{"compound": "AgGaSn3", "space_group": "#12", "method": "r2SCAN", "atomic volume [Å³/atom]": 25.6}
{"compound": "C10H8CdClN3O2", "space_group": "#2", "method": "r2SCAN+rVV10", "atomic volume [Å³/atom]": 10.9}
{"compound": "ordered Mg0.5Zn1.5Pd", "space_group": "#12", "method": "r2SCAN", "atomic volume [Å³/atom]": 14.7}
{"compound": "Mg8Pt2Ag", "space_group": "#12", "method": "r2SCAN", "atomic volume [Å³/atom]": 20.3}
{"compound": "AgCoAsO4", "space_group": "#82", "method": "r2SCAN+U", "atomic volume [Å³/atom]": 15.3}
{"compound": "Li5AlCl8", "space_group": "#65", "method": "r2SCAN", "atomic volume [Å³/atom]": 18.9}
{"compound": "Rb2Ni(CO3)2", "space_group": "#166", "method": "r2SCAN+U", "atomic volume [Å³/atom]": 13.0}
{"compound": "Ba2PdS3", "space_group": "#71", "method": "r2SCAN+rVV10", "atomic volume [Å³/atom]": 26.8}
{"compound": "C2H7N3O3", "space_group": "#33", "method": "r2SCAN+rVV10", "atomic volume [Å³/atom]": 8.0, "measured": "volume 8.51 Å³/atom (295 K, diffraction)"}
{"compound": "La3MgNi3", "space_group": "Cmcm", "method": "r2SCAN", "atomic volume [Å³/atom]": 22.2}
{"compound": "Pt2Ge3", "space_group": "#62", "method": "r2SCAN", "atomic volume [Å³/atom]": 17.6}
{"compound": "Ti2Co2RhIrAl2", "space_group": "#115", "method": "r2SCAN", "atomic volume [Å³/atom]": 13.4}